Calculated properties

crystal, symmetry, case, theory, cell volume per atom [A^3/atom], measured
calcite-type SrCO3, -, uniaxial [1-100] strain of -1.5%, DFT (r2SCAN), 14.4, unstrained SrCO3 (Pnma): volume = 12.84 Å³/atom (diffraction)
ErFe4Al8, #139, -, DFT (PBE), 14.5, -
CoNiF4, #14, -, SevenNet-l3i5 (machine-learned potential), 11.9, -
CrN, #139, -2.4% isotropic strain within the (001) plane, MACE-MPA-0 (machine-learned potential), 8.3, unstrained CrN (Fm-3m): volume = 8.92 Å³/atom (diffraction)
TaNbCo6, #123, -, DFT (PBE), 12.0, -
Hf2ZrSiSe8, Amm2, at 0.5 GPa, PET-MAD-S 1.6+D3(BJ) (machine-learned potential), 24.9, -
wurtzite CdO, P63mc, -, rev-vdW-DF2, 16.7, CdO (Fm-3m): volume = 12.95 Å³/atom (diffraction)
GeSi4C5, #160, under 0.5 GPa, DFT (LDA), 11.1, -
Ga2AlBP4, P3m1, -, DFT (PBEsol), 18.0, -
V2W2CN3, Pmm2, +2% biaxial strain in the (001) plane, PW91, 10.0, -
Ge2SnN4, Cc, -, DFT (PBEsol), 12.4, -
NaIO2Cl2, #63, -, SevenNet-0 (machine-learned potential), 23.5, -
MgZnSeTe, #160, -, DFT (PBEsol), 27.3, -
Ir2Se3Te, #156, -, PBE+D3(BJ), 20.9, -
Zn5S3Se2, #160, uniaxial [1-100] strain of +1%, DFT (PBE), 21.6, -
LaNdCuO4, I4mm, -1.6% uniaxial strain along [110], DFT (PBE), 13.8, -